| Formula | Space group | System | measured | Method | Remark | Result |
|---|---|---|---|---|---|---|
| ZnMoO4 (zinc molybdenum oxide) | C2/c, monoclinic | ultrathin sheet, thickness of 2 layers | ZnMoO4 (P2/c): optical gap = 3.17 eV (at an unstated temperature, by optical absorption, on a powder of microcrystals) | r²SCAN+rVV10 | - | theoretical band gap Eg 3.09 eV |
| WRuCu2Al6 | C2 | Ni substituting for Cu (14-fold site), 1 in 6 | - | DFT-PBEsol | - | substitution energy -0.77 eV |
| Al3PSb2 | P3m1, trigonal | neutral Al-site vacancy (V_Al) (site 2 of 6), supercell size: 36 atoms, reference: pure elements | - | DFT-PBEsol | - | defect formation energy 3.34 eV |
| MgS7SeZn7 | P3m1, trigonal | substitutional Br impurity at the S site (Br_S) (site 6 of 7), 1 of 21 replaced | - | DFT-r2SCAN | - | length of lattice vector a 3.886 Å; cell length c 25.43 Å; mean dopant–neighbour distance over the 4 closest atoms 2.668 Å; lattice volume change on a per-atom basis 2.275 % |
| RuTe3V | R-3, rhombohedral | - | - | DFT-PBEsol | - | polycrystalline longitudinal sound velocity 3.925 km s⁻¹; vt (polycrystal) 2.065 km s⁻¹; Debye temperature ΘD from the average sound velocity 243.9 K |
| O7Sc2Zr2 | C2/m, monoclinic | (010) face, d_slab = 4.4 Å | - | HLE17 | - | theoretical band gap Eg 3.47 eV |
| Ca2Ge3O8 | C2/m, monoclinic | (110) face, d_slab = 15.4 Å | - | OFR2 | - | theoretical band gap Eg 3.22 eV |
| Ag4AuPd | C2/m, monoclinic | (100) face, d_slab = 4.3 Å | - | DFT-PBEsol | - | surface energy 1.23 J/m2 |
| BaSrGa6AlIn | Imm2 | - | - | DFT-PBEsol | - | enthalpy of formation -0.40 eV per atom |
| TiMnIrZn | - | (110) film, about 8 Å thick, with Ta for the outermost Ti | - | DFT-PBEsol | - | average nearest-neighbor distance ⟨dNN⟩ 2.512 Å; z_max − z_min of the atomic positions 7.261 Å; separation between a replacement atom and the closest atom in the rest of the thin film 2.405 Å |
| Bi2In2Sn | C2/m, monoclinic | substitutional Cd impurity at the In site (Cd_In) (2-fold site), 1 of 12 replaced | - | MACE-MPA-0 (machine-learned potential) | doubtful | substitution energy 0.08 eV |
| FeB-type titanium monosilicide | - | substitutional Ag impurity at the Ti site (Ag_Ti), 1 of 16 replaced | - | HISS | - | density of states N(E) averaged over approximately EF ± 0.4 eV 0.285 states/eV per atom |
| AlAs3B3P | Pm, monoclinic | neutral antisite P on the Al sublattice (P_Al), 32 atoms per supercell | - | DFT-r2SCAN | - | mean outward relaxation of the nearest neighbours around the defect 0.042 Å; max. displacement of host atoms 0.309 Å |
| HfV6Ga6 | Immm | neutral Hf-on-V antisite (site 2 of 2), 26-atom cell | - | rev-vdW-DF2 | - | density of states N(E) averaged over approximately EF ± 0.4 eV 0.835 states/eV per atom |
| BaCuIr | C2/m, monoclinic | (100) face, d_slab = 10.6 Å | - | DFT-HSE06 | - | work function Φ 2.34 eV |
| CoSiTa4 | P4/mcc, tetragonal | (101) face, d_slab = 5.8 Å | - | HISS | doubtful: it includes the strain energy of another functional's geometry | surface energy 3.12 J/m2 |